First-principles data

r²SCAN gives Ni4AuPdRh2Ge4 (I4mm) ((001) plane strained biaxially by +0.8%) (remark: without LO-TO splitting) a top zone-centre optical mode of 305 cm-1.
r²SCAN predicts that GaTi2C (R3m) has a V/N of 13.6 A^3/atom.
rev-vdW-DF2 predicts that β-MoB has a V/N of 10.4 A^3/atom. Experiment gives MoB (I41/amd) a volume of 10.23 Å³/atom (diffraction).
optB86b-vdW gives Al2W (Cmcm) a V/N of 15.1 A^3/atom.
r²SCAN gives Ta2N (P-31m) a formation energy per atom of -1.03 eV atom⁻¹. Experiment gives it a formation enthalpy of -270.7 kJ/mol (298.15 K, combustion bomb calorimetry).
HSEsol gives Cd3SnSeTe3 (P4/mmm) an electronic DOS in a window of about ±0.2 eV centered on the Fermi energy of 0.178 states/eV per atom.
GGA-PBEsol gives In3TlK2Br6 (C2) (remark: doubtful) an orientationally averaged effective hole mass (harmonic average) of 0.604 m₀.
HSE06+D3(BJ) gives TiTeHBr (R3m) a calculated minimum direct band gap of 2.122 eV and an orientationally averaged effective hole mass (harmonic average) of 0.738 m₀.